Simulation summary

* LiMgSb (space group #186): r2SCAN meta-GGA calculated density 3.47 g/cm3, energy of cohesion 2.57 eV/atom
* cubic Laves phase ThMg2 (111) surface: r2SCAN meta-GGA surface energy σ 1.06 J/m²
* La3Ni4As4 (space group #71): r2SCAN+rVV10 shear modulus 57 GPa, Young's modulus 147 GPa
* Li2FeTiO4 (space group #8): r2SCAN meta-GGA magnetic moment per atom 0.00 μ_B/atom
* L12 Mn3Ir: r2SCAN meta-GGA magnetic moment per atom 0.93 μ_B/atom
* Co4Pd3 (space group #139): r2SCAN meta-GGA calculated density 10.38 g/cm3, energy relative to the most stable decomposition products 46 meV per atom, energy of cohesion 4.43 eV/atom, N(EF) 0.77 per eV per atom
* LiAlSe2 (space group #33): r2SCAN meta-GGA magnetic moment per atom 0.00 μ_B/atom
* Mg2(BO3)F (space group #62): r2SCAN+rVV10 shear modulus 64 GPa, Young's modulus 167 GPa
* MnVTe3 (space group #11): r2SCAN meta-GGA B0 42 GPa
* Ti2Si2O7 (space group C2/m), (110) surface: r2SCAN meta-GGA ionization potential (IP) 4.49 eV
* YMoFe11 (001) surface (space group #44): r2SCAN meta-GGA surface energy σ 2.23 J/m²
* VTcGa (space group #123): r2SCAN meta-GGA calculated density 8.55 g/cm3, energy relative to the most stable decomposition products 164 meV per atom, energy of cohesion 4.84 eV/atom, N(EF) 0.84 per eV per atom
* Cu2SnSe2S (space group Cmc21): r2SCAN meta-GGA E_f -0.35 eV/atom
* Y2CSe (space group #194): r2SCAN meta-GGA calculated density 5.49 g/cm3, energy relative to the most stable decomposition products 12 meV per atom, energy of cohesion 5.99 eV/atom
* Co7NiSi16 (space group #225): r2SCAN meta-GGA calculated density 5.08 g/cm3, energy relative to the most stable decomposition products -1 meV per atom, energy of cohesion 5.10 eV/atom, N(EF) 0.31 per eV per atom
* Zr9S2 (space group #141): r2SCAN meta-GGA calculated density 6.35 g/cm3, energy relative to the most stable decomposition products -6 meV per atom, energy of cohesion 5.88 eV/atom, N(EF) 0.93 per eV per atom
* BiMn2SbO6 (space group #62): r2SCAN+U volume per atom 15.0 Å³ per atom
* Pb2SeS (space group R-3m): HSE06 hybrid DFT computed Eg (direct) 0.76 eV [observed: PbS0.5Se0.5 (alloy, Fm-3m): band gap 0.33 eV (300 K)]
* CaLa2SnO6 (space group #148): HSE06 hybrid DFT magnetic moment per atom 0.00 μ_B/atom
* CaCrF5 (space group C2/c): r2SCAN+U volume per atom 14.1 Å³ per atom [observed: volume 14.11 Å³/atom (diffraction)]
* Cr23C6 (space group Fm-3m): r2SCAN meta-GGA volume per atom 10.6 Å³ per atom [observed: volume 10.41 Å³/atom (diffraction)]
* LiCuO (space group I4/mmm): the RPA on the volume (on r2SCAN's orbitals) RPA atomic volume 11.47 Å³ per atom [observed: volume 11.50 Å³/atom (diffraction)]
* Ga2Al4O9 (space group C2/m), (100) surface: r2SCAN meta-GGA ionization potential (IP) 7.10 eV
* GdBiO3 (space group #148): r2SCAN meta-GGA B0 75 GPa
* FeCo2 (space group #123): r2SCAN meta-GGA shear modulus 115 GPa, Young's modulus 289 GPa
* Sc3S4 (space group #139): r2SCAN meta-GGA computed bandgap energy 0.00 eV
* LiSrSb (space group #62): HSE06 hybrid DFT computed bandgap energy 1.20 eV
* orpiment (As2S3) (space group P21/c): r2SCAN+rVV10 volume per atom 23.6 Å³ per atom [observed: volume 23.14 Å³/atom (diffraction)]
* Li5IrZn2 (space group #55): r2SCAN meta-GGA shear modulus 16 GPa, Young's modulus 43 GPa
* TiSn2O4 (space group #135): HSE06 hybrid DFT volume per atom 15.4 Å³ per atom
* V3P (space group P42/n), (110) surface: r2SCAN meta-GGA surface energy σ 2.18 J/m²
* CaZrMn4Si4 (space group #123): r2SCAN meta-GGA volume per atom 15.3 Å³ per atom